Calculated properties

LaRu2P2 (space group I4/mmm) by DFT (PBEsol) -> a-axis lattice constant 4.019 angstrom, unit-cell parameter c 10.58 angstrom, mass per unit volume 7.832 g/cm³, mean distance to the closest neighbouring atom 2.498 angstrom, separation of the closest pair of atoms 2.321 angstrom [lab value: a = 4.025, c = 10.662 Å (ThCr2Si2-type tetragonal, powder X-ray diffraction)]
Ga$_3$PSb$_2$ (space group P3m1, No. 156), mercury substitutional on gallium (site 6 of 6), 5.56% Hg substitution by DFT (PBE) -> a-axis lattice constant 4.213 angstrom, unit-cell parameter c 21.06 angstrom, average distance from the dopant site to its 4 nearest neighbors 2.652 angstrom, volume change per atom 0.434 %
ordered Mg$_{0.5}$Zn$_{0.5}$O (space group P3m1, No. 156), fluorine substitutional on oxygen (next to 1 Mg and 3 Zn), 16.7% F substitution by DFT (PBE) -> a-axis lattice constant 3.343 angstrom, unit-cell parameter c 5.356 angstrom, average distance from the dopant site to its 4 nearest neighbors 2.214 angstrom, volume change per atom 5.845 %
Sr2CrO4Cl (space group Pbcm), Br substituting for Cl, 1 in 4 by DFT (PBEsol) -> a-axis lattice constant 6.459 angstrom, unit-cell edge length b 7.440 angstrom, unit-cell parameter c 11.35 angstrom, average distance from the dopant site to its 18 nearest neighbors 3.471 angstrom, volume change per atom 0.048 %